Computed values

When α-SnO is calculated with revPBE+D3(BJ), the DOS near EF (about ±0.4 eV) is 0.043 states/eV per atom.

We ran DFT (PBEsol) on a neutral As vacancy (site 1 of 4) in Ga2Al3As4Sb (space group Cm, No. 8) (30-site supercell) and found that its calculated electronic gap between occupied and empty levels is 0.000 eV.

We ran DFT (PBE) on ordered Hf0.2Zr0.8N (space group R-3m, No. 166) (remark: doubtful: it includes the strain energy of another functional's geometry) and found that its enthalpy of formation is -1.97 eV/atom.

We ran MACE-MPA-0 (machine-learned potential) on Ge2BiSbTeSe4 (space group Cm, No. 8) and found that its enthalpy of formation is -0.22 eV/atom.

We ran DFT (PBE) on a substitutional Sb impurity at the S site (site 3 of 5) in Zn6S5Se (space group P3m1, No. 156) (substitution level 1/20) and found that its cell length a is 3.898 Å, its c is 19.25 Å, its mean dopant-site bond length (CN = 4) is 2.571 Å and its atomic volume change ΔΩ/Ω0 is 1.892 %.

When a (11-20)-oriented AgAl surface (space group R-3m, No. 166) (7.4 Å thick film) is calculated with PET-MAD-S 1.6 (machine-learned potential), the E_surf is 1.06 J/m2.

When In3Al3AsPSb4 (space group Cm, No. 8) is calculated with DFT (PBE), the crystal density is 4.658 g/cm3, the nearest-neighbor distance averaged over all atoms is 2.635 Å, the cell length a is 19.16 Å, the b is 4.405 Å, the c is 8.859 Å and the angle between the a and c axes of the conventional cell is 103.9 deg.

When a (11-20)-oriented NiAs-type CrSb surface (7.9 Å thick film) is calculated with DFT (PBEsol), the DOS near EF (about ±0.2 eV) is 0.615 states/eV per atom, the spin polarisation in the vicinity of the Fermi level is 51.80 % and the maximum spin magnetic moment on a single atom is 3.243 Bohr magnetons.

We ran DFT (PBE) on a substitutional Ga impurity at the Ge site (next to 2 S and 4 Se) in a sheet of GeSSe (substitution level 1/16) and found that its calculated electronic gap between occupied and empty levels is 0.000 eV.

We ran DFT-LDA on a (100)-oriented TiSi surface (space group Cmmm, No. 65) (9.1 Å thick film) and found that its work function is 3.80 eV.

When a substitutional Ge impurity at the P site in TiPO4 (space group Cmcm, No. 63) (dopant: Ge, 25%) is calculated with DFT (PBEsol), the cell length a is 5.489 Å, the b is 8.045 Å, the c is 5.914 Å, the mean dopant-site bond length (CN = 4) is 1.748 Å and the atomic volume change ΔΩ/Ω0 is 2.451 %.

When a neutral Pt vacancy in TiPtS4 (space group P-3m1, No. 164) (24-site supercell) is calculated with SCAN, the DOS near EF (about ±0.4 eV) is 0.346 states/eV per atom.

When GeSi5 (space group P2/m, No. 10) is calculated with DFT (PBEsol), the cell length a is 6.697 Å, the b is 3.868 Å and the c is 9.464 Å.

We ran HSE06@PBE on a sheet of 2H-WTe2 (space group P63/mmc) (4 layers) and found that its calculated minimum direct energy gap is 1.451 eV.

When a (0001)-oriented rhombohedral Ni3S2 surface (4.8 Å thick film) is calculated with r2SCAN meta-GGA, the calculated band gap Eg is 0.00 eV. Experiment gives bulk Ni3S2 (R32) a band gap of 0 eV (a metal, no gap).

We ran DFT (PBEsol) on a (100)-oriented film of HfO2 (thickness: approx. 7 Å) and found that its calculated band gap Eg is 3.68 eV.